In2GaSe3 (space group Cm, #8), ultrathin sheet, 2 layers / PBE+D3(BJ) (remark: doubtful) / VBM depth below vacuum: 5.46 eV
Pt2SSe2Te (space group Pm, #6), neutral H interstitial defect, 24-atom cell, from the pure elements / PBE+D3(BJ) / formation energy: 0.66 eV
ScCo3B2 (space group P6/mmm, #191) / rSCAN / density of states N(E) averaged over approximately EF ± 0.4 eV: 0.520 states/eV per atom
TaNb2N3 (space group P-6m2), V substituting for Ta, 1 in 4 / LDA / density of states N(E) averaged over approximately EF ± 0.4 eV: 0.126 states/eV per atom
YScAl2N4 (space group Pmmm, #47) / PBE (remark: doubtful: it includes the strain energy of another functional's geometry) / E_mix (ref. YSc3N4 and YAl3N4, both Pmmm): 140.8 meV per atom
LaMn2Si2 (space group I4/mmm, #139), (101)-oriented surface, 7.5 Å film / PBE / E_vac − EF: 4.37 eV
vanadium digermanide (space group P6222, #180), (0001)-oriented surface, 6.6 Å film / PBEsol / total magnetic moment per atom: 0.28 μ_B/atom
white tin (tin), (100)-oriented surface, 11.6 Å film / r²SCAN+SOC (remark: doubtful: it includes the strain energy of another functional's geometry) / surface energy: 0.46 J m-2; vs experimental value: Sn (I41/amd): mean surface energy 0.685 J/m² (solid-vapour, at the melting point)
NaSb (space group P21/c) / r²SCAN / length of lattice vector a: 6.790 angstrom / b lattice parameter: 6.334 angstrom / unit cell dimension c: 12.48 angstrom / volumetric mass density: 4.029 g cm⁻³ / mean nearest-neighbor separation: 3.048 angstrom / lattice angle β of the conventional cell: 117.2 deg; vs experimental value: a = 6.8, b = 6.34, c = 12.48 Å (experimental cell quoted from Crystal Structures 1, on the paper's own axes), density 4.03 g/cm³ (monoclinic, calculated density)
TiGeO4 (space group Cmmm, #65), (010)-oriented surface, 12.9 Å film / LDA / conduction band minimum below the vacuum level: 6.71 eV
MoSeTe (space group R3m), sheet, 3 layers / PBE+D3(BJ) (remark: doubtful: the gap is so narrow that the bands may be crossed or inverted) / calculated smallest valence-to-conduction band gap at the same k-point: 0.159 eV
Sn3GeO8 (space group Immm), F substituting for O (site 1 of 3), 1 in 16 / PBEsol / substitutional energy: 0.08 eV
TlTaS3 (space group Pnma, #62), (010)-oriented surface, 5.2 Å film / HSE06@PBE / calculated band gap: 2.26 eV; vs experimental value: bulk TlTaS3 (chain structure of edge-sharing double octahedra, Pnma): band gap 0.78 eV (powder, optical measurement)
Sb2SeTe2, neutral vacancy on the Sb sublattice (next to 6 Te) in a sheet, 35-atom cell, from the pure elements / MACE-MPA-0 (machine-learned potential) / formation energy: 0.97 eV
CoCuAl (space group F-43m, #216) / PET-OMat-S (machine-learned potential) / longitudinal sound speed in the polycrystalline material: 4.611 km s⁻¹ / transverse wave speed cT in a polycrystalline solid: 0.796 km s⁻¹ / elastic Debye temperature θD: 112.3 K
MgZnO2 (space group R-3m, #166), Cu dopant on a Zn site, under +1% of biaxial strain in the (0001) plane ({111} on the underlying cubic axes), 1 in 7 / MACE-MPA-0 (machine-learned potential) / substitutional energy: 2.11 eV
W5Mo (space group Cmmm), (010) surface, 6.7 Å film / optB88-vdW (remark: doubtful: it includes the strain energy of another functional's geometry) / surface energy: 3.45 J m-2
aluminum arsenide (space group Imm2, #44), neutral vacancy on the As sublattice, under -1.6% of biaxial strain in the (110) plane, 32-atom cell, Al-rich / PBE (remark: doubtful: it includes the strain energy of another functional's geometry) / formation energy: 2.63 eV
Si3CGe2 (space group Cm, #8), neutral native Ge interstitial, 36-atom cell / r²SCAN / density of states N(E) averaged over approximately EF ± 0.4 eV: 0.070 states/eV per atom
NiFe (space group P-6m2, #187), (11-20)-oriented surface, 4.9 Å film / r²SCAN+rVV10 (remark: doubtful: it includes the strain energy of another functional's geometry) / surface energy: 2.52 J m-2
Al12As9SbP2 (space group Pm, #6) / PBE / length of lattice vector a: 7.014 angstrom / b lattice parameter: 8.112 angstrom / unit cell dimension c: 9.922 angstrom
α-PbO (space group P4/nmm), sheet, 2 layers / HSE06@PBE / conduction band minimum below the vacuum level: 2.16 eV
HfZr2N3 (space group P-3m1), Sn substituting for Hf, 1 in 4 / WC / density of states N(E) averaged over approximately EF ± 0.4 eV: 0.320 states/eV per atom
hexagonal close-packed ruthenium, (0001)-oriented surface, 8.5 Å film / LDA (VWN) / density of states N(E) averaged over approximately EF ± 0.2 eV: 1.205 states/eV per atom